Computed values

cubic Rb2MnF6, +0.8% equibiaxial strain in (111) | AM05 | cell volume per atom 17.9 Å^3/atom [experiment: unstrained Rb2MnF6 (Fm-3m): volume = 16.64 Å³/atom (diffraction)]
SrAgSH (P4/nmm) | HSE06@PBE | calculated minimum vertical band gap 2.358 eV
SnS (P6_3/mmc) | PBEsol | cell volume per atom 23.7 Å^3/atom [experiment: SnS (Pnma): volume = 24.19 Å³/atom (diffraction)]
PbV5Ge6 (P3m1) | PBE (remark: doubtful: the cell's symmetry or starting geometry may have kept it from a lower structure) | ρ_calc 5.731 g/cm³ | mean distance to the closest neighbouring atom 2.462 Å | cell parameter a 4.278 Å | unit cell dimension c 16.41 Å | average distance from the V site to its 4 nearest neighbors 2.461 Å
TiYAl2O6 (P4/mmm) | MACE-MPA-0 (machine-learned potential) | stiffness matrix element C44 75.55 GPa | Poisson's ratio from the Hill-averaged bulk and shear moduli 0.281 | longitudinal acoustic velocity (polycrystalline average) 8.517 km/s | transverse sound velocity v_t of the polycrystalline aggregate 4.699 km/s | Debye temperature derived from elastic moduli 725.1 K
VSe2 (P-3m1), +2.25% biaxial strain in the (0001) plane, other dimensions held | PBE+D3(BJ) | net magnetization 0.00 μB per atom
1T-TaS2 | r2SCAN (remark: doubtful: it includes the strain energy of another functional's geometry) | energy relative to the 2H phase 18.06 meV atom⁻¹
K2OsCl4Br2 (Imm2) | PBE | cell volume per atom 29.2 Å^3/atom
AgCu2Al (F-43m), 3 GPa | PBEsol | cell volume per atom 13.2 Å^3/atom
Ca2AlTaO6 (I4/m), at 16 GPa | RPBE (remark: doubtful) | directionally averaged hole effective mass (harmonic mean) 2.093 m0
Ga6AlN3As4 (R3m) | PBEsol | cell volume per atom 17.5 Å^3/atom
M-type YTaO4 | SCAN (remark: doubtful: it includes the strain energy of another functional's geometry) | energy relative to the P-4m2 phase -247.8 meV atom⁻¹
Sc2Te3, nanosheet | PBEsol | electron band mass 0.45 m0
In4GaP3As2 (R3m), -1.2% equibiaxial strain in (0001) | PBE+D3 | calculated band gap 0.00 eV
ScSbSTe2, sheet | LAK | formation energy from the elements -0.85 eV per atom
ZrHfO4 (I-4m2) | PBEsol | cell volume per atom 14.0 Å^3/atom
LuBa2Cu3O6 (P4/mmm) | SCAN (remark: doubtful) | electronic DOS in a window of about ±0.4 eV centered on the Fermi energy 0.223 states/eV per atom
orthorhombic PtSi, uniaxially strained by +2% along [100] | PBE | cell parameter a 5.773 Å | b 3.593 Å | unit cell dimension c 5.974 Å | ρ_calc 11.96 g/cm³ | mean distance to the closest neighbouring atom 2.447 Å | min. Si–1NN distance 2.447 Å [experiment: PtSi (oP8, Pnma): a = 5.93 Å (on the paper's own axes); unstrained PtSi (Pnma): density = 12.4 g/cm³ (300 K)]
Rh2Cu (I4/mcm), +0.5% biaxial strain in the (100) plane | PBE | unit cell dimension c 4.605 Å | ρ_calc 10.72 g/cm³ | mean distance to the closest neighbouring atom 2.454 Å | min. Cu–1NN distance 2.303 Å | largest Cu–ligand distance in the first coordination shell 2.571 Å | ε_⊥ (normal to the (100) plane) -0.845 %
AgAlCl4 (P-42c) | PBE | stiffness matrix element C13 9.08 GPa | stiffness matrix element C33 14.16 GPa | stiffness matrix element C44 3.00 GPa | Poisson's ratio from the Hill-averaged bulk and shear moduli 0.391 | longitudinal acoustic velocity (polycrystalline average) 2.083 km/s | transverse sound velocity v_t of the polycrystalline aggregate 0.880 km/s
GaAl2BN4 (P3m1) | rev-vdW-DF2 | directionally averaged hole effective mass (harmonic mean) 0.515 m0
HfZrTi2O8 (Pmmm) | HSEsol | calculated band gap 3.29 eV
GeSiN2O (P2_1) | HSE06@PBE | calculated band gap 5.16 eV
MgCdZn4O6 (P3m1), uniaxially strained by +0.5% along [1-100] | MACE-MPA-0 (machine-learned potential) | cell volume per atom 13.1 Å^3/atom